Calculated properties

Q: What does WC give for α-LiBi?
A: The computed band-gap energy is 0.0 eV.
In the lab, LiBi (P4/mmm) shows a band gap of 0 eV (a metal, no gap).

Q: What does DFT (PBEsol) give for Al(Zn) in MgZnTe2 in #160 (1 out of 7)?
A: The substitutional energy is 1.1 eV.